Simulation summary

CsCl-type FeAl, ε_[110] = +2%, uniaxial by MS0 (remark: doubtful: the cells may be in different spin or electronic states, so their differences needn't come from the stated change) -> near-Fermi-level density of states (DOS, window half-width ≈ 0.2 eV) 0.457 states/eV per atom, ⟨vF⟩ 3.999 10⁵ m/s, spin polarization around the Fermi energy -63.42 %, maximum spin magnetic moment on a single atom 0.763 Bohr magnetons, total energy per atom referenced to zero strain -53.26 meV/atom, uniaxial stress (tension positive) -4.570 GPa; vs expt.: unstrained FeAl (Pm-3m): ordered moment 0 μB (for Fe)
zirconium nickel gallium antimonide (Zr2Ni4GaSb) (space group P-3m1), ε_[1-100] = -2%, uniaxial by PBEsol -> near-Fermi-level density of states (DOS, window half-width ≈ 0.2 eV) 0.542 states/eV per atom, total energy per atom referenced to zero strain 3.804 meV/atom, uniaxial stress (tension positive) -4.111 GPa